DFT results

We ran DFT (r2SCAN) on orthorhombic GaY$_{3}$Se$_{2}$ (space group Immm, no. 71) (+1% biaxial strain in the (001) plane) (remark: without LO-TO splitting) and found that its top zone-centre optical mode is 205 cm⁻¹. In experiments on KHF2 (I4/mcm), the volume is 13.68 Å³/atom (diffraction). When rhombohedral potassium hydrogen fluoride (space group R$\bar{3}$m, no. 166) is calculated with hybrid DFT (HSE06), the atomic volume is 17.4 A^3/atom. We ran PET-OMAD-S (machine-learned potential) on trigonal Ge$_{4}$Si$_{3}$C (space group P3m1, no. 156) (remark: without LO-TO splitting) and found that its top zone-centre optical mode is 615 cm⁻¹. We ran DFT (PBEsol) on tetragonal PtTiZr (space group I4mm, no. 107) (remark: without LO-TO splitting) and found that its top zone-centre optical mode is 280 cm⁻¹. We ran AM05 on MgYScPt2 (space group F222) and found that its average DOS within approximately ±0.4 eV of the Fermi level is 0.683 states/eV per atom. When InAl4P3Sb2 (space group R3m) is calculated with AM05 (remark: doubtful), the average electron effective mass is 0.14 m0. We ran rev-vdW-DF2 on Mg2ScPd3 (space group P4/mmm) (+3% uniaxial strain along [110]) and found that its calculated energy band gap is 0.00 eV. When trigonal Al$_{3}$P$_{2}$As (space group P3m1, no. 156) (at 1 GPa) is calculated with hybrid DFT (HSE06), the calculated E$_{g}$ (direct) is 3.311 eV. When tetragonal Ir$_{2}$MnTa (space group I$\bar{4}$m2, no. 119) is calculated with r²SCAN+rVV10 (remark: not the ground state), the net spin moment is 0.83 μB/atom. We ran DFT (r2SCAN) on tetragonal ordered Cs$_{0.25}$K$_{0.25}$Rb$_{0.5}$LiTe (space group I4mm, no. 107) (+0.75% biaxial strain in the (001) plane) and found that its lattice strain perpendicular to the (001) planes is -0.679 %. We ran HSE12s+SOC on In2Al2AsSb3 (space group Pmm2) and found that its calculated E$_{g}$ (direct) is 0.812 eV. When Hg2MnZnS2Se2 (space group P1) (+1.5% biaxial strain in the (001) plane) is calculated with MACE-MPA-0 (machine-learned potential), the atomic volume is 26.1 A^3/atom.